RPBE gives the La2Rh3Si5(010) surface (space group #72) (slab: large) an adsorption energy of O by RPBE of -1.23 eV. the study of a defect (r2SCAN, against HSE06's band edges) predicts that the point defect Ge_Bi in Bi2(SeO3)3 (space group #14) has a defect's formation energy in mid-gap, under the growth that favours it of 2.18 eV. r2SCAN+U predicts that the CuV2O6(101) surface (space group #2) has an ionization energy of 7.78 eV. the study of a defect (r2SCAN, against HSE06's band edges) predicts that the point defect Au_i in LuTa3O9 (space group #11) has a defect's formation energy in mid-gap, under the growth that favours it of 2.86 eV and a mid-gap cost of interstitial Au from its element of 2.86 eV. r2SCAN+rVV10 gives Hg2CdTe2Se (space group #36) an energy of formation of -0.31 eV/atom. G0W0@r2SCAN gives NaCuTiS3 (space group #62) a calculated band gap by G0W0 of 0.76 eV. As measured, CaGeO3 (P-1) has a formation enthalpy of -1280 kJ/mol (298 K, thermochemical tables). HSE06 predicts that CaGeO3 perovskite (space group #62) has an energy of formation of -2.30 eV/atom. HSE06 gives AgCu3Ga4Se8 (space group P1) a complexity factor of the holes in HSE06 of 0.9, a hole mass in HSE06, in the lightest direction of 0.45 mₑ, a hole mass in HSE06, in the heaviest direction of 0.73 mₑ, a least vertical distance from the holes' band to the next, near its edge, in HSE06 of 0.05 eV, an assured complexity factor of the holes in HSE06 of 0.9 and an assured density-of-states mass of the holes in HSE06 of 0.56 mₑ. the study of adsorption in HSE06 (starting from r2SCAN's structures) gives the TiNb2C2(10-1) surface (space group #15) an adsorption energy of H by HSE06 of -0.97 eV, an adsorption energy of Cl by HSE06 of -2.59 eV and an adsorption energy of H less that of Cl by HSE06 of 1.62 eV. In experiments on CaAl2O4 (P21/c), the density is 2.95 g/cm³ (monoclinic). SCAN gives dmitryivanovite (CaAl2O4) a density of 3.03 g/cm³. PBEsol predicts that Y5Sb3 (space group #193) has a density of 6.33 g/cm³, an energy above competing phases of -53 meV/atom and a states at Fermi level of 0.89 per eV per atom. r2SCAN gives the TiIrZn(10-13) surface (space group #194) a work function of 4.08 eV.